Simulation summary

Within HSE06, pyrite-type ZnSe2 in Pa-3 is found to have a computed energy gap of 1.7 eV.
Ag2As2S6Sn in P-3 was studied in rev-vdW-DF2 (remark: doubtful: it relaxed to a cell whose proportions differ from the given one's by over 8%), where its lowest optical phonon frequency at Γ (imaginary shown as negative) equals 25.99 cm^-1.
Within r²SCAN, ordered Sc0.8In0.2N in C2/m (+1% biaxial strain in the (001) plane) is found to have a direction-averaged hole mass mh (harmonic mean) of 0.584 m_0, a ΔE vs. the undeformed cell of 2.846 meV atom⁻¹ and a mean biaxial stress (tension positive) of 4.132 GPa.
Within PET-MAD-S 1.6 (machine-learned potential), NaCl-type AsIn (remark: without LO-TO splitting) is found to have an ω_max(Γ) of 105 cm^-1. When AsIn (zinc blende, F-43m) is measured, the highest zone-centre phonon is 218.7 cm⁻¹ (300 K, micro-Raman backscattering).
Within PET-MAD-S 1.6 (machine-learned potential), anti-CdI2-type CTa2 (+2.4% biaxial strain in the (0001) plane) is found to have a ΔE vs. the undeformed cell of 24.01 meV atom⁻¹ and a mean biaxial stress (tension positive) of 11.52 GPa.
ordered WGe0.5Si1.5 in Amm2 (+1% uniaxial strain along [100]) was studied in PBE, where its ΔE vs. the undeformed cell equals 1.749 meV atom⁻¹ and its uniaxial normal stress (compression negative) equals 4.056 GPa.
Au4BaBi2 in R-3m (-1% biaxial strain in the (0001) plane) was studied in PET-MAD-S 1.6 (machine-learned potential), where its volume per atom equals 26 Å³ per atom.
GeO4Ti in Cmmm (on the lattice of GeSiO4) was studied in PBE0, where its computed energy gap equals 3.9 eV.
Within PBEsol, CCdSSi in P3m1 (-1% uniaxial strain along [0001]) is found to have a mean lateral strain ε_lat of 0.228 %.
Within PBEsol+D3, ordered Cd0.5Hg0.5S0.5Te0.5 in P3m1 is found to have a ΔHf of -0.3 eV/atom.
PtSe4Ti in P2/m was studied in r2SCAN+rVV10 (remark: doubtful: it includes the strain energy of another functional's geometry), where its ΔHf equals -0.8 eV/atom.
Within r2SCAN+rVV10, F6Li2Mn in P42/mnm is found to have a magnetic moment of 0.3 μB per atom.
Within PBEsol, AlIn3N6Sc2 in Pmm2 (at 2 GPa) is found to have a longest Sc bond length in the first coordination shell of 2.274 angstrom and a volume change of -0.981 %.
Mo3NbW in Fmm2 was studied in MACE-MPA-0 (machine-learned potential), where its lowest optical phonon frequency at Γ (imaginary shown as negative) equals 77.75 cm^-1.
CSi4 in C2 was studied in PET-OMat-S (machine-learned potential), where its volume per atom equals 16 Å³ per atom.
Within PBE+D3, MgO3Zn2 in P3m1 (P3m1 order with 17% unlike pairs) is found to have a volume per atom of 12 Å³ per atom.
Within BLYP, MgZr2N3Br in P4/mmm is found to have a ΔHf of -1.6 eV/atom.
Ti7NbN8 in C2/m was studied in SevenNet-l3i5 (machine-learned potential), where its volume per atom equals 10 Å³ per atom.
CoFe7 in Im-3m was studied in PBE, where its length of lattice vector a equals 5.698 angstrom, its volumetric mass density equals 8.075 g/cc and its nearest-neighbor distance averaged over all atoms equals 2.467 angstrom.
ordered In0.5Ga0.5P0.5As0.5 in P-4m2 (-0.75% biaxial strain in the (001) plane) was studied in LDA (remark: without LO-TO splitting), where its ω_max(Γ) equals 354 cm^-1.
Al2LuO6Sc in I-42m was studied in LDA, where its volumetric mass density equals 6.591 g/cc, its nearest-neighbor distance averaged over all atoms equals 1.913 angstrom, its length of lattice vector a equals 5.078 angstrom, its lattice parameter c equals 7.227 angstrom and its average Sc-site bond length (12 nearest neighbors) equals 2.558 angstrom.
Within r²SCAN, B2 CoTi is found to have a volume per atom of 13 Å³ per atom.
ilmenite NaO3Sb (+1% biaxial strain in the (0001) plane, other dimensions held) was studied in PBEsol, where its computed Eg^dir equals 2.782 eV. In experiments on unstrained NaO3Sb (ilmenite, R-3), the band gap is 3.6 eV.
geikielite (MgO3Ti) in R-3 (at 5 GPa) was studied in HSE03, where its computed energy gap equals 5.0 eV. In the lab, MgO3Ti (R-3) at ambient pressure shows a band gap of 3.7 eV (298 K).
BiCa2NbO6 in P4/mmm was studied in optB86b-vdW, where its DOS near EF (about ±0.2 eV) equals 0.143 states/eV per atom.
Within PBE, ordered Sn0.4Ge0.6Te in C2/m (+2.4% shear strain between [100] and [010]) is found to have a nearest-neighbor distance averaged over all atoms of 3.005 angstrom, a min. Te–1NN distance of 2.973 angstrom and a longest Te bond length in the first coordination shell of 3.210 angstrom.
PdSnTi in F-43m (on the lattice of HfPdSn) was studied in PBEsol, where its computed energy gap equals 0.5 eV.
BaNb2O6Pb in P4mm was studied in PBE, where its DOS near EF (about ±0.2 eV) equals 0.293 states/eV per atom.
AlO6ScY2 in R3 (on the lattice of ScIn2AlO6) was studied in PBEsol, where its electron effective mass m* equals 1.57 m_0.
An atomically thin sheet of GaS (on the lattice of GaSe) was studied in HSE06@PBE, where its computed Eg^dir equals 2.200 eV.
Within r²SCAN, FNNb in Pmn21 is found to have a DOS near EF (about ±0.2 eV) of 0.301 states/eV per atom.
Ba2ZrSnO6 in P4/mmm (+1.2% biaxial strain in the (001) plane) was studied in rigid-ion Morse (force field), where its volume per atom equals 15 Å³ per atom.